First-principles data

With LDA, we obtain for MgN2Sn (P3m1, #156) (at 20 GPa) a theoretical minimum direct band gap of 0.146 eV. Experiment gives MgN2Sn (alloy, Fm-3m) at ambient pressure a band gap of 2.3 eV.
Calculations on CdLi2Mn3O8 (R-3m, #166) (-1.5% biaxial strain in the (11-20) plane) with PBE yield a magnetic moment per atom of 0.64 Bohr magnetons per atom.
Calculations on Ba2HfO6Zr (P4/mmm, #123) with WC yield a theoretical minimum direct band gap of 3.441 eV.
Calculations on berthierite (FeS4Sb2) (Pnma, #62) (-0.8% uniaxial strain along [100]) with r2SCAN (remark: doubtful) yield an a-axis length of 11.22 Å, a unit-cell parameter b of 3.650 Å, a cell parameter along the c axis of 13.90 Å, a ρ_calc of 4.987 g/cm^3, a mean NN distance of 2.363 Å and a minimum first-shell coordination distance d_min of S of 2.247 Å. When FeS4Sb2 (orthorhombic berthierite, Pnma) is measured, a = 11.385, b = 3.765, c = 14.147 Å (Pnma setting, powder XRD, on the paper's own axes). When unstrained FeS4Sb2 (berthierite, Pnma) is measured, the density is 4.64 g/cm³.
Calculations on Ge3Sn (P-3m1, #164) (+0.8% biaxial strain in the (0001) plane) with LDA yield an E_strained − E_unstrained of 1.485 meV atom⁻¹ and a mean biaxial stress (tension positive) of 1.172 GPa.
With PET-OMAD-S (machine-learned potential), we obtain for Fe (Fm-3m, #225) an atomic volume of 9.9 Å3/atom. In experiments on Fe (Im-3m), the volume is 11.77 Å³/atom (300 K, diffraction).
Calculations on rock-salt CsCl (Fm-3m) with LDA yield an electron band mass of 0.39 m₀.
With PET-OMAD-S (machine-learned potential), we obtain for TiO2 (P3221) (+1.6% biaxial strain in the (0001) plane) a min. optical phonon freq. at Γ (imag. as negative) of 67.60 cm^-1.
Calculations on CGe4Si3 (P3m1, #156) with optB88-vdW yield an atomic volume of 19.9 Å3/atom.
With PBEsol, we obtain for CaO8Sn4 (R-3m, #166) an enthalpy of formation of -1.74 eV per atom.
With PBE, we obtain for La2Y2N3F3 (Pm) a theoretical band gap of 1.97 eV.
With GW (G₀W₀@PBE), we obtain for tetragonal O3PbTi (P4mm, #99) a theoretical band gap of 3.40 eV.